Simulation summary

[PBEsol] Al₆AsP₅ (Cm, no. 8): cell volume per atom = 21 Å3/atom
[PBEsol] Al₃Ga₂InN₆ (P3m1, no. 156), -3% uniaxial strain along [0001]: cell volume per atom = 11 Å3/atom
[PBEsol] Cu₂LaSb₄Y (P4mm, no. 99), +1.2% biaxial strain in the (110) plane: cell volume per atom = 23 Å3/atom
[PBE] CuGaS₂ (P6₃/mmc, no. 194): cell volume per atom = 20 Å3/atom [observed: CuGaS2 (I-42d): volume 18.72 Å³/atom (diffraction)]
[r²SCAN+D3(BJ)-ATM] B₆N₅P (Cm, no. 8), -1% biaxial strain in the (010) plane: cell volume per atom = 7 Å3/atom
[vdW-DF-C09] SSbSe (C2/m, no. 12): cell volume per atom = 25 Å3/atom
[PET-OMAD-S (machine-learned potential)] Cu₆GeSn (Pmm2, no. 25): cell volume per atom = 13 Å3/atom
[PBE] HgMg2SSe2 (Imm2): cell volume per atom = 27 Å3/atom
[PET-OMat-S (machine-learned potential)] Ni3Pb2 (R-3m): cell volume per atom = 17 Å3/atom
[PBEsol] O3-NaO₂Sc: cell volume per atom = 12 Å3/atom [observed: volume 11.77 Å³/atom (diffraction)]
[MACE-MPA-0 (machine-learned potential)] C₇Mo₆W (P-6m2, no. 187), -0.8% biaxial strain in the (11-20) plane: cell volume per atom = 10 Å3/atom
[PBE+D3(BJ)] AlB₃N₄ (Imm2, no. 44), at 6 GPa: cell volume per atom = 9 Å3/atom
[PBEsol] S₃SeSn₂ (Ima2, no. 46), +2% biaxial strain in the (001) plane: cell volume per atom = 25 Å3/atom
[SevenNet-0 (machine-learned potential)] Ga₂InSb₃ (Cm, no. 8), Cm order with 50% unlike pairs: cell volume per atom = 32 Å3/atom
[r²SCAN+D3(BJ)] AlBa₂O₆Ta (Fm-3m, no. 225), started as C2/m: cell volume per atom = 13 Å3/atom
[PET-OMat-S (machine-learned potential)] AlInPSb (Pmm2, no. 25), +0.75% uniaxial strain along [100]: cell volume per atom = 28 Å3/atom